* MgRuN2 (space group R3m): DFT-LDA D(E) averaged from about 0.4 eV below to about 0.4 eV above E$_F$ 0.600 states/eV per atom
* Cd2SeS (space group Pmn21), (100) surface, 4.3 Å film: AM05 surface energy per unit area 0.3 J/m2
* ZrTiSi$_4$ (space group Amm2), (010) face, 3.6 Å thick: GGA-PBEsol mean nearest-neighbour (NN) spacing 2.437 Å, z$_{max}$ − z$_{min}$ of the slab's atomic positions 2.762 Å, smallest interatomic separation 2.362 Å
* GaAlNP (space group P3m1), neutral P interstitial, +0.8% biaxial strain in the (0001) plane, 32-atom supercell: HSE06 hybrid DFT calculated energy gap between occupied and unoccupied states 0.164 eV, total spin moment m$_s$ of the cell 1 μ_B, largest local spin magnetic moment μ$_{spin}$ 0.259 μ_B
* InGaO$_3$ (space group R$\bar{3}$), (0001) face, 9.5 Å thick: GGA-PBE ionization potential 6.3 eV
* Pb2SSe (space group C2/m): r2SCAN meta-GGA unit-cell parameter a 14.26 Å, b 4.296 Å, cell length c 7.439 Å, β (conventional cell) 99.99 degrees
* TiO2(B) (space group C2/m), (001) surface, 12.7 Å film: MACE-MPA-0 (machine-learned potential) surface energy per unit area 0.4 J/m2 [expt.: TiO2 (rutile, P42/mnm): mean surface energy = 2.2 J/m² (anhydrous surface)]
* SrCd$_2$P$_2$ (space group C2/m): PET-MAD-S 1.6 (machine-learned potential) cell volume per atom 24 Å3/atom
* Zn2SiO4 (space group I-42d), (110) surface, 9.9 Å film: GGA-PBE ionization potential 7.7 eV
* ScNbC$_2$ (space group R$\bar{3}$m), (11$\bar{2}$0) face, 8.0 Å thick: GGA-PBE mean nearest-neighbour (NN) spacing 2.169 Å, z$_{max}$ − z$_{min}$ of the slab's atomic positions 6.368 Å, smallest interatomic separation 2.068 Å
* Ca$_2$SbCl (space group P3m1), (11$\bar{2}$0) face, 4.6 Å thick: HSE06@PBE EA 2.4 eV
* TiSiC$_2$ (space group P6$_3$mc), (10$\bar{1}$0) face, 11.1 Å thick: GGA-PBE ionization potential 3.2 eV
* PbSnO$_2$ (space group I$\bar{4}$m2), two-dimensional crystal, layer count 2: rVV10 EA 3.1 eV
* CsCu2Br3 (space group Cmcm), neutral Cu-on-Br antisite (4-fold site), 24-atom cell, from the pure elements: r2SCAN+rVV10 (remark: doubtful: it includes the strain energy of another functional's geometry) formation energy E$_f$ 3.3 eV
* MgZnO$_2$ (space group P3m1), neutral O vacancy (site 1 of 6), calculated in a cell of 48 atoms: r2SCAN meta-GGA mean radial displacement of the defect's first coordination shell (positive outward) 0.018 Å, largest displacement of a host atom 0.018 Å
* Cd$_2$ZnS$_2$Se (space group Imm2), (100) face, 4.1 Å thick: PBE+D3(BJ) EA 3.6 eV
* 3C-silicon carbide (space group F$\bar{4}$3m), (110) face, film thickness: 15.5 Å, termination: H: HSE06@PBE calculated smallest direct gap 2.643 eV [expt.: bulk SiC (cubic, F-43m): smallest direct gap = 6.0 eV (300 K)]
* Sc3Ga2N5 (space group I4/mmm), (110) surface, 6.6 Å film: GGA-PBE EA 2.9 eV
* Zr$_3$C$_2$N (space group P6$_3$22): DFT-LDA (remark: doubtful: it includes the strain energy of another functional's geometry) energy of mixing ΔE$_{mix}$ (reference states: ZrN and ZrC, both in space group P63/mmc) 22.92 meV atom⁻¹
* graphite (C) (space group P63/mmc), sheet, 2 layers: r2SCAN meta-GGA (remark: doubtful) WF 4.4 eV [expt.: C (bilayer graphene, P63/mmc): work function = 4.37 eV (few layers, film, 2 layers, 300 K, scanning Kelvin probe microscopy with gold-calibrated tip)]
* cadmium oxide (space group F$\bar{4}$3m), (110) face, 10.9 Å thick: GGA-PBE calculated band gap 0.5 eV [expt.: bulk CdO (Fm-3m): optical gap = 2.2 eV]
* Nb$_3$Mn$_8$Al (space group P3m1): GGA-PBE magnetic moment per atom 0.1 μB per atom
* 2H-WSSe, two-dimensional crystal, layer count 2: PBE+D3(BJ) (remark: doubtful) ionization potential 4.3 eV
* SbVSe4 (space group P2/m), sheet, 1 layer: optB86b-vdW (remark: doubtful: it includes the strain energy of another functional's geometry) E$_{form}$ -0.3 eV/atom